Simulation summary

1. monoclinic HgO$_4$W (space group C2/c): r²SCAN V/N 14 A^3/atom; vs measured: volume = 13.47 Å³/atom (295 K, diffraction)